Calculated properties

## Sn2PbSi in P21/m
optB86b-vdW results
D(E) averaged from about 0.2 eV below to about 0.2 eV above EF: 0.112 states/eV per atom

## Ti2InC in P63/mmc, +1.5% biaxial strain in the (11-20) plane
r2SCAN results
D(E) averaged from about 0.2 eV below to about 0.2 eV above EF: 0.290 states/eV per atom

## PtAg in Pm, on the lattice of AuAg
r2SCAN results
D(E) averaged from about 0.2 eV below to about 0.2 eV above EF: 0.585 states/eV per atom

## Ni in Fm-3m
PBEsol results
D(E) averaged from about 0.2 eV below to about 0.2 eV above EF: 1.650 states/eV per atom
⟨vF⟩: 2.854 10⁵ m/s
DOS spin polarization near EF: -79.52 %
maximum spin magnetic moment on a single atom: 0.628 μ_B
ħω_p (directional average): 7.232 eV
orientationally averaged ρλ figure of merit: 3.918 10⁻¹⁶ Ω m²
experimental value: ordered moment 0.6 μB (fcc, for Ni, 0 K, neutron diffraction), plasma energy 4.9 eV; Ni (Fm-3m): product of resistivity and mean free path 18.3 10⁻¹⁶ Ω m² (film, 295 K, by Fuchs' model, Fuchs-Sondheimer fit of resistivity against thickness)

## orthorhombic NiGe
r2SCAN results
D(E) averaged from about 0.2 eV below to about 0.2 eV above EF: 0.302 states/eV per atom

## FeNi in R-3m
PBEsol results
D(E) averaged from about 0.2 eV below to about 0.2 eV above EF: 0.887 states/eV per atom
⟨vF⟩: 3.515 10⁵ m/s
DOS spin polarization near EF: -48.89 %
maximum spin magnetic moment on a single atom: 2.433 μ_B
experimental value: Fe0.5Ni0.5 (alloy, Fm-3m): ordered moment 2.54 μB (single crystal, for Fe, 300 K, disordered, neutron scattering)

## Ta2CN in P-6m2, +2.4% uniaxial strain along [0001]
BLYP results
D(E) averaged from about 0.2 eV below to about 0.2 eV above EF: 0.559 states/eV per atom
⟨vF⟩: 3.635 10⁵ m/s
elastic strain energy: 14.06 meV/atom
uniaxial stress (+ tensile, − compressive): 15.83 GPa

## BiTaTe4 in P-6m2
PBE+D3(BJ) results
D(E) averaged from about 0.2 eV below to about 0.2 eV above EF: 0.856 states/eV per atom

## Ca6MgTl in R-3m, -3% biaxial strain in the (0001) plane
rev-vdW-DF2 results
D(E) averaged from about 0.2 eV below to about 0.2 eV above EF: 0.790 states/eV per atom

## ordered HgS0.5Te0.5 in R-3m
LDA results
D(E) averaged from about 0.2 eV below to about 0.2 eV above EF: 0.463 states/eV per atom
⟨vF⟩: 6.035 10⁵ m/s
total-energy difference E − E_Pmmn: 6.94 meV/atom

## HFeS2 in Cmcm
PBE results
remark: doubtful
D(E) averaged from about 0.2 eV below to about 0.2 eV above EF: 0.734 states/eV per atom

## Ti2VS4Se2 in P3m1
r2SCAN results
D(E) averaged from about 0.2 eV below to about 0.2 eV above EF: 0.268 states/eV per atom
DOS spin polarization near EF: 46.34 %
maximum spin magnetic moment on a single atom: 1.238 μ_B